We ran HSE06 on neutral interstitial Ta (Ta_i) in TaNbC2 in #157 (simulation box of 36 atoms) and found that its density of states within about 0.4 eV of the Fermi level is 0.380 states/eV per atom.
We ran PBEsol on a slab model of the (100) surface of BaAg2GaGe (slab thickness of about 9 Å, indexed in the ordered cell, Ag atoms nearest the surface replaced with Au) and found that its mean distance to the nearest neighbour is 2.754 Å, its height between the outermost atoms is 6.958 Å and its distance from a replaced site to the nearest atom of the rest of the film is 2.553 Å.
When In4GaN5 (100) in #44 (slab thickness = 6.9 Å) is calculated with HSEsol, the electron affinity is 4.41 eV.
When substitutional Na on the Ca site (Na_Ca) in calcium stannate in #148 (1 in every 8 substituted) is calculated with AM05 (remark: doubtful: it includes the strain energy of another functional's geometry), the substitution energy is 5.00 eV.
When a slab model of the (001) surface of TaRh2 (thickness: approx. 12 Å) is calculated with mBEEF, the density of states within about 0.2 eV of the Fermi level is 0.499 states/eV per atom.
We ran r²SCAN on MnP-type ZrTe in Pnma and found that its volume is 24.8 Å³/atom. In experiments on it, the volume is 24.20 Å³/atom (293 K, diffraction).
When substitutional Sr on the Na site (Sr_Na) in NaCrF6 in #225 (1 in every 4 substituted) is calculated with r²SCAN (remark: doubtful), the spin polarisation near the Fermi level is 100 % and the net spin moment of the cell is 5 μB.
When Ba2La2Co4O11 in #47 is calculated with HSEsol, the largest spin moment on one atom is 2.041 μB.
When Zn26Cd in C2/m is calculated with r²SCAN, the density of states within about 0.4 eV of the Fermi level is 0.191 states/eV per atom.
We ran PBEsol on substitutional Cu on the Pt site (Cu_Pt) in SrPt2GaAl in #119 (1 in every 10 substituted) and found that its substitution energy is 1.59 eV.
We ran PBEsol on NaSmTe2 in R-3m and found that its lattice constant a is 4.494 Å, its lattice constant c is 21.93 Å, its density is 5.566 g/cm³, its mean distance to the nearest neighbour is 3.148 Å and its shortest distance between two atoms is 3.121 Å.
We ran HSE06 on Mg2CdS3 (010) in #43 (slab thickness = 18.1 Å) and found that its surface energy is 0.52 J/m2.
When Cd12SnSi11P18As6 in #1 is calculated with HSE06, the theoretical widest gap near the Fermi level is 1.931 eV and the theoretical gap between filled and empty levels is 1.931 eV.
We ran N12 on VMo3 (010) in #71 (slab thickness = 8.7 Å) and found that its theoretical band gap is 0.00 eV.
When NbMoSi (001) in #62 (slab thickness = 4.0 Å) is calculated with vdW-DF-cx, the work function is 4.13 eV.
We ran HSEsol on Pd substituting for Cu in CuGaTi2O6 in R3 (1 in 4) and found that its theoretical gap between filled and empty levels is 1.464 eV, its net spin moment of the cell is 1 μB and its largest spin moment on one atom is 0.824 μB.
When HgZnSeTe (11-20) in #156 (slab thickness = 6.4 Å) is calculated with SevenNet-0 (machine-learned potential), the surface energy is 0.11 J/m2.
We ran r²SCAN+D3(BJ)-ATM on a neutral Sn vacancy (site 2 of 4) in Y3Sn7 in Cmmm (30-atom cell, Y-rich) and found that its formation energy is 0.78 eV.
When FeCr2Se4 in C2/m is calculated with PBEsol+SOC, the net magnetic moment is 0.85 μB/atom.
When KGaH2 (001) in #63 (slab thickness = 13.5 Å) is calculated with LDA, the theoretical smallest direct gap is 0.451 eV.
We ran PET-MAD-S 1.6 (machine-learned potential) on Hf4PdCu in #123 and found that its elastic constant C44 is 74.59 GPa, its Poisson's ratio (Hill average) is 0.322, its longitudinal speed of sound in a polycrystal is 3.716 km/s, its transverse speed of sound in a polycrystal is 1.905 km/s and its elastic Debye temperature is 238.6 K.
When the (11-20) surface of Pb2CdSTe2 in P-3m1 (13.0 Å film) is calculated with HISS+SOC (remark: doubtful: the cells may differ in a second way, such as a distortion that only some of them made, so their differences needn't come from the stated change), the theoretical smallest direct gap is 1.684 eV.
We ran PBEsol on Sr2SnSb2 in #127 and found that its lowest optical phonon at the zone centre (negative if imaginary) is 30.45 cm⁻¹.
We ran optB88-vdW on SrRuGa (101) in #129 (slab thickness = 3.8 Å) and found that its work function is 3.12 eV.
We ran PBEsol on Ba3In4Ge2 in #12 and found that its density of states within about 0.4 eV of the Fermi level is 0.351 states/eV per atom.
When substitutional F on the N site (F_N) (site 1 of 5) in Ta5WCN5 in #6 (1 in every 10 substituted) is calculated with HISS, the density of states within about 0.4 eV of the Fermi level is 0.207 states/eV per atom.
When Lu2InF7 in #65 is calculated with HSE06+BSE, the reflectance at 589 nm is 7.451 % and the refractive index at 589 nm is 1.751.
We ran r²SCAN on the (11-20) surface of AlB2 in P6/mmm (7.5 Å film) and found that its surface energy is 2.16 J/m2.
When In2AlPAs2 (100) in #119 (slab thickness = 6.2 Å) is calculated with HSE06, the theoretical smallest direct gap is 1.457 eV.
We ran optB86b-vdW on a (11-20) film of CdInPSe (about 8 Å thick (on the ordered crystal's own axes), with Sb for the outermost P) and found that its electron affinity is 4.00 eV.
We ran PET-OMat-S (machine-learned potential) on VPt2Pd6 (100) in #69 (slab thickness = 3.8 Å) and found that its surface energy is 1.65 J/m2.
We ran PET-OMat-S (machine-learned potential) on neutral interstitial N (N_i) in BaCaIr2N2 in #115 (24-atom cell, chemical potentials of the pure elements) and found that its formation energy is 1.50 eV.